First-principles data

ZnSnAsSb (space group Cc) was studied in DFT (PBEsol), where its ΔH_f equals -0.07 eV per atom.
Within DFT (r2SCAN), monoclinic AlIn2N4Sc (space group C2/m, monoclinic) is found to have a lowest optical phonon frequency at Γ (imaginary shown as negative) of 133.8 cm⁻¹, an orientationally averaged electronic relative permittivity ε_r,∞ of 7.533 and a zero-frequency electronic refractive index (directional average) of 2.745.
In experiments on Cs2LiYCl6 (Fm-3m), the volume is 28.82 Å³/atom (diffraction). Within DFT (r2SCAN), elpasolite Cs2LiYCl6 (space group Fm-3m) is found to have a V/N of 28.7 A^3/atom.
Within HISS, orthorhombic ruthenium diboride (+1.5% shear strain between [001] and [100]) is found to have a lowest optical phonon frequency at Γ (imaginary shown as negative) of 166.2 cm⁻¹.
Co3MgC (space group Pm-3m) (on the lattice of Co3ZnC) was studied in HSEsol, where its electronic density of states near the Fermi level (within about 0.2 eV) equals 0.450 states/eV per atom, its electron spin polarization in an energy window around E_F equals 6.77 % and its maximum site-projected spin moment equals 1.219 μB.
Within DFT (PBEsol), cubic CuGaRhTi (space group F-43m, cubic) (+1.2% biaxial strain in the (111) plane) (remark: without LO-TO splitting) is found to have a highest Γ-point phonon frequency of 240 cm⁻¹.
Within DFT (r2SCAN), monoclinic Rh2Ru4TaW (space group C2/m, monoclinic) is found to have a ΔH_f of -0.23 eV per atom.
Within hybrid DFT (HSE06), orthorhombic Al3As5B2 (space group Imm2, orthorhombic) is found to have a calculated min. direct gap of 1.492 eV.